Simulation summary

| compound | symmetry | case | method | remark | result | experimental value |
|---|---|---|---|---|---|---|
| Nb7Ni6B8 | P6/m | - | PBE | - | largest spin moment on one atom 0.000 μB | - |
| Cs4PbSnSe6 | Cm, monoclinic | (001) in-plane biaxial strain of +2% | rev-vdW-DF2 | - | calculated smallest direct gap 1.008 eV | - |
| In2AlP3 | P3m1 | on the lattice of In2AlAs3 | r2SCAN | - | bulk modulus 46 GPa | - |
| PtPd2NiSi4 | Pm | - | LDA | - | shortest distance from Pd to its first shell of neighbours 2.388 Å; longest distance from Pd to its first shell of neighbours 2.824 Å | - |
| WTi3C4 | R-3m, rhombohedral | (10-10) in-plane biaxial strain of -0.8% | PBEsol | - | density of states within about 0.2 eV of the Fermi level 0.271 states/eV per atom; energy relative to the unstrained cell 2.622 meV/atom; mean in-plane stress, positive in tension -5.208 GPa | - |
| ZrSnS2Se2 | - | sheet, -1% biaxial strain in its plane | PBE | - | energy relative to the unstrained cell 2.072 meV/atom; mean in-plane stress, positive in tension -0.739 N/m | - |
| Pb2MgMoO6 | I4/m, tetragonal | - | PET-OMat-S (machine-learned potential) | without LO-TO splitting | highest zone-center phonon frequency 747 cm-1 | - |
| fluorite CaF2 | - | - | PET-MAD-S 1.6 (machine-learned potential) | - | volume 13.5 Å³/atom | volume = 13.50 Å³/atom (100 K, diffraction) |
| ordered W0.5Mo0.5N | P3m1, trigonal | - | PBE | - | density of states within about 0.2 eV of the Fermi level 0.678 states/eV per atom; shear modulus (Hill average) 74.20 GPa; Young's modulus (Hill average) 204.5 GPa; elastic constant C11 347.2 GPa; elastic constant C12 191.0 GPa; elastic constant C13 233.4 GPa | - |
| ZrPdSe4 | P2/m, monoclinic | - | PET-OMAD-S (machine-learned potential) | doubtful: it includes the strain energy of another functional's geometry | formation energy -0.73 eV/atom | - |
| Sr2HfPbO6 | C2/m, monoclinic | - | LAK | doubtful: it includes the strain energy of another functional's geometry | formation energy -2.86 eV/atom | - |
| alpha-TeO2 | P41212, tetragonal | - | PBE | doubtful | mean distance to the nearest neighbour 1.912 Å | - |
| ordered Cd0.5Hg0.5S | P3m1, trigonal | ε_[0001] = +2%, uniaxial | Stillinger-Weber (force field) | - | volume 25.2 Å³/atom | - |
| ordered InP0.5As0.5 | P3m1, trigonal | - | PBEsol | - | elastic constant C44 23.01 GPa; Poisson's ratio (Hill average) 0.295; Vickers hardness (empirical estimate) 4.261 GPa; longitudinal speed of sound in a polycrystal 4.319 km/s; transverse speed of sound in a polycrystal 2.329 km/s; elastic Debye temperature 258.7 K | - |
| ZnSnN2 | R3m, rhombohedral | - | PBE | - | volume 14.1 Å³/atom | - |
| MgCd2Zn2O5 | C2/m, monoclinic | ε_[100] = -0.75%, uniaxial | PBE | doubtful | hole mass (harmonic mean over directions) 1.191 m_e | - |